When monoclinic Cl4 Se3 Zn5 in C2/m is calculated with hybrid DFT (HSE06), the calculated direct band gap is 3.31 eV, the ρ_calc is 3.70 g/cm^3 and the energy relative to competing phases is 18 meV/atom. We ran hybrid DFT (HSE06) on AgCuNiO4 in P2/m and found that its calculated direct band gap is 0.39 eV. When CuGeSiBAs4 in I-4 is calculated with hybrid DFT (HSE06), the calculated direct band gap is 0.55 eV, the ρ_calc is 5.17 g/cm^3 and the energy relative to competing phases is 75 meV/atom. When rhombohedral CuTaO3 (copper tantalum oxide) in R-3c is calculated with r²SCAN+U, the calculated direct band gap is 1.64 eV. As measured, it has a band gap of 2.23 eV (powder, diffuse reflectance). When trigonal As2 Cd1 Cl2 Ge2 in P-3m1 is calculated with r²SCANh, the calculated direct band gap is 1.89 eV, the ρ_calc is 4.37 g/cm^3 and the energy relative to competing phases is 22 meV/atom. We ran hybrid DFT (HSE06) on LaLuSc2Te6 in Cmc21 and found that its calculated direct band gap is 1.87 eV, its ρ_calc is 5.61 g/cm^3 and its energy relative to competing phases is 18 meV/atom. When rhombohedral YAgTe2 (yttrium silver telluride) in R3m is calculated with hybrid DFT (HSE06), the calculated direct band gap is 2.47 eV, the ρ_calc is 5.81 g/cm^3 and the energy relative to competing phases is -4 meV/atom. Measurements on YAgTe2 (trigonal, CuScS2 type, P3m1) find a density of 6.6 g/cm³ (X-ray). When In2PN in I-42d is calculated with HSEsol, the calculated direct band gap is 0.68 eV, the ρ_calc is 5.87 g/cm^3 and the energy relative to competing phases is 240 meV/atom.